Calculated properties

According to HSE06, Zn$_3$Pd$_6$Mo$_2$Cr (Cmmm, No. 65) (remark: not the ground state) has a mean atomic volume of 14.6 Å³ per atom.
According to HSE03, Hg4SSeTe2 (P3m1) has a mean atomic volume of 31.6 Å³ per atom.
According to PET-OMat-S (machine-learned potential), Zr$_2$HfCN$_2$ (Immm, No. 71) has a mean atomic volume of 12.3 Å³ per atom.
At the r2SCAN level, ordered BeS$_{0.5}$Se$_{0.5}$ (P$\bar{4}$m2, No. 115) (-1.6% uniaxial strain along [110]) shows a mean atomic volume of 15.7 Å³ per atom.
At the WC level, L12 AlPt$_3$ shows a mean atomic volume of 14.7 Å³ per atom.
At the r²SCAN+SOC level, ScCa$_2$Se$_3$ (Immm, No. 71) shows a mean atomic volume of 23.8 Å³ per atom.
According to PBEsol, Al$_3$BN$_2$P$_2$ (Cm, No. 8) has a mean atomic volume of 13.1 Å³ per atom.
According to PET-OMat-S (machine-learned potential), Al3PAs2 (Imm2) has a mean atomic volume of 22.6 Å³ per atom.
According to LDA, Tl2SnPbTe3 (Cm) has a mean atomic volume of 32.4 Å³ per atom.
At the HSE12s level, Si3CGe2 (I-4m2) shows a mean atomic volume of 17.0 Å³ per atom.
In experiments on unstrained WB (I41/amd), the volume is 10.27 Å³/atom (diffraction). According to PET-MAD-S 1.6 (machine-learned potential), β-WB (Cmcm) (+0.5% uniaxial strain along [001]) has a mean atomic volume of 10.4 Å³ per atom.
As measured, NaO3 (Imm2) at ambient pressure has a volume of 13.33 Å³/atom (diffraction). At the r2SCAN level, NaO3 (P21) (at 5 GPa) (remark: doubtful: the cell's symmetry or starting geometry may have kept it from a lower structure) shows a mean atomic volume of 11.2 Å³ per atom.
As measured, NaYO2 (C2/c) has a volume of 13.62 Å³/atom (diffraction). At the r2SCAN level, NaYO$_2$ (sodium yttrium oxide) (I4$_1$/amd, No. 141) shows a mean atomic volume of 13.5 Å³ per atom.
According to MACE-MPA-0 (machine-learned potential), Pt5AgP (P4/mmm) has a mean atomic volume of 15.7 Å³ per atom.
At the r²SCAN+SOC level, NbTaGe (Fmmm, No. 69) shows a mean atomic volume of 16.9 Å³ per atom.
When unstrained LuTaO4 (P2/c) is measured, the volume is 11.92 Å³/atom (diffraction). At the r²SCAN+SOC level, fergusonite lutetium tantalate (C2/c, No. 15) (-1.6% biaxial strain in the (001) plane) shows a mean atomic volume of 11.6 Å³ per atom.